Computed values

| formula | symmetry | case | measured | functional | remark | result |
|---|---|---|---|---|---|---|
| Al1 B5 N6 | Amm2 | at 3 GPa | - | DFT-LDA | doubtful | hole conductivity effective mass (directional harmonic mean) 1.132 m_0 |
| ordered OsGe0.25Si0.75 | R3 | +3% biaxial strain in the (11-20) plane | - | MACE-MPA-0 (machine-learned potential) | - | strain energy 25.09 meV/atom; average in-plane stress (σxx + σyy)/2 (tensile > 0) 9.552 GPa |
| ordered In0.25Ga0.75N | Pm | - | - | DFT (PBE) | - | unit cell dimension a 5.382 angstrom; lattice parameter b 3.299 angstrom; length of lattice vector c 5.751 angstrom; ρ_calc 6.178 g/cm^3; average distance from each atom to its closest neighbor 1.985 angstrom; cell angle beta (conventional cell) 90.09 ° |
| YOI | P4/nmm | - | - | r²SCAN+rVV10 | - | calculated bandgap energy 3.82 eV |
| Ge1 N4 Si1 Zn2 | Pc | - | - | DFT (PBEsol) | - | distance from germanium to the closest atom in its first coordination shell 1.848 angstrom; maximum first-shell Ge–neighbour separation r_max 1.867 angstrom |
| tetragonal SrTiO3 | I4/mcm | -1% uniaxial strain along [001] | unstrained SrTiO3 (cubic perovskite, Pm-3m): highest zone-centre phonon 546.1 cm⁻¹ (single crystal, 300 K, FTIR reflectivity) | PET-OMat-S (machine-learned potential) | without LO-TO splitting | highest optical phonon frequency at Γ 801 1/cm |
| Ca1 Ge1 O6 Ti2 | Fm-3m | - | - | DFT (PBEsol) | - | formation enthalpy -2.66 eV/atom |
| ordered CaCl1.5Br0.5 | P-6m2 | - | - | DFT (PBE) | - | bulk modulus B0 24 GPa |